DFT results

According to DFT (PBEsol), the (010) surface plane of silver indium sulfide (AgInS2) [#33] (thickness t = 16.3 Å) has a theoretical energy band gap of 0.85 eV. Experiment gives bulk AgInS2 (Pna21) a band gap of 1.94 eV (powder, diffuse reflectance).
At the DFT (PBE) level, alpha-cristobalite silica(001) (thickness t = 5.3 Å) shows a theoretical energy band gap of 3.66 eV. As measured, bulk SiO2 (amorphous, fused silica) has a band gap of 9.0 eV (298 K).
At the DFT (PBEsol) level, Hg2PbSeTe2 [#8] shows a theoretical energy band gap of 0.41 eV.
According to PBE0, Sn3Ge3N8 [#174] has a theoretical energy band gap of 2.81 eV.
At the DFT (PBE) level, SiGeN2O(100) [#4] (thickness t = 14.5 Å) shows a theoretical energy band gap of 2.81 eV.
At the PBE0@PBE level, an isolated sheet of Mo3Te4Se2 shows a theoretical energy band gap of 2.32 eV.
At the r2SCAN meta-GGA level, Zn2Mg3O5 [#71] shows a theoretical energy band gap of 3.42 eV.
At the r2SCAN meta-GGA level, the (11-20) surface plane of magnesium phosphide (Mg3P2) [#164] (thickness t = 8.3 Å) shows a theoretical energy band gap of 1.40 eV. As measured, bulk Mg3P2 (Ia-3) has a band gap of 1.6 eV (approximate value).
At the DFT (PBEsol) level, Zn2HgCdS4 [#156] shows a theoretical energy band gap of 0.72 eV.
At the DFT (PBEsol) level, hafnium titanate (HfTiO4) [#119] shows a theoretical energy band gap of 2.33 eV. As measured, HfTiO4 (orthorhombic, Pbcn) has an optical gap of 3.42 eV (film, annealed, indirect allowed transition, XPS Hf:Ti 0.38:0.62, optical absorption).
At the DFT (PBE) level, ZrGeSi4N8 [P1] shows a theoretical energy band gap of 2.32 eV.
According to HSE06 hybrid DFT, Ag4BrClI2 [#107] has a theoretical energy band gap of 2.16 eV.
At the DFT (PBE) level, CoMnVSc(110) [#99] (thickness t = 8.3 Å) (remark: doubtful) shows a theoretical energy band gap of 0.00 eV.
According to HSE06@PBE, GaBiO3(11-20) [#161] (thickness t = 11.0 Å) has a theoretical energy band gap of 3.58 eV.
At the r2SCAN meta-GGA level, the (110) surface plane of hafnon (hafnium silicate) (thickness t = 4.7 Å) shows a theoretical energy band gap of 4.56 eV. Experimentally, bulk HfSiO4 (amorphous) has a band gap of 6.0 eV.
At the DFT-LDA level, the (11-20) surface of Ti2NCl [P-6m2] (7.5 Å film) shows a theoretical energy band gap of 0.00 eV.
According to GLLB-SC, cubic cadmium sulfide [#216] has a theoretical energy band gap of 2.22 eV. Experiment gives CdS (F-43m) a band gap of 2.4 eV (sphalerite).
According to HSE06@PBE, the (11-20) surface of InAlPSb [R3m] (6.4 Å film) has a theoretical energy band gap of 0.99 eV.
According to DFT (PBEsol), the (010) surface of BaZnF4 [Cmc21] (7.3 Å film) has a theoretical energy band gap of 4.64 eV.
According to DFT (PBE), zinc-blende silicon carbide has a theoretical energy band gap of 1.37 eV. Measurements on it find a band gap of 2.39 eV (3C).
According to DFT (PBEsol), Sb3O7F [Cmmm] has a theoretical energy band gap of 0.00 eV.
At the PBEsol+D3 level, cubic aluminum antimonide(110) (thickness t = 13.2 Å) shows a theoretical energy band gap of 0.67 eV. As measured, bulk AlSb (zincblende, F-43m) has a band gap of 1.6 eV (0 K).
At the r2SCAN meta-GGA level, Sn2SiGeO8 [#65] shows a theoretical energy band gap of 2.31 eV.
According to r2SCAN meta-GGA, GaIn3Se3S3 [#1] (remark: doubtful: so small a gap may close between the k-points) has a theoretical energy band gap of 0.05 eV.
At the HSE06 hybrid DFT level, an isolated sheet of SnZrS4 [#10] (1L) shows a theoretical energy band gap of 1.19 eV.
At the HSE06@PBE level, the (110) surface of LiAgCl2 [P4/mmm] (13.3 Å film) shows a theoretical energy band gap of 2.79 eV.
According to DFT (PBE), CuAgBr2(11-20) [#156] (thickness t = 6.3 Å) has a theoretical energy band gap of 1.63 eV.
At the DFT (PBEsol) level, the (010) surface plane of gold(III) oxide (Au2O3) [#43] (thickness t = 12.8 Å) shows a theoretical energy band gap of 0.22 eV.
According to DFT (PBEsol), Bi2InTl(100) [#51] (thickness t = 4.8 Å) has a theoretical energy band gap of 0.00 eV.
At the HSE06@PBE level, an isolated sheet of WSeTe [#164] (3-layer stack) shows a theoretical energy band gap of 1.19 eV.
At the DFT (PBEsol) level, WTaGe2Si2 [#38] shows a theoretical energy band gap of 0.00 eV.
At the DFT-LDA level, an isolated sheet of epsilon-gallium telluride (3-layer stack) shows a theoretical energy band gap of 0.55 eV. Experimentally, GaTe (C2/m) has a band gap of 1.67 eV (nanostructure, 4 layers, room-temperature photoluminescence peak).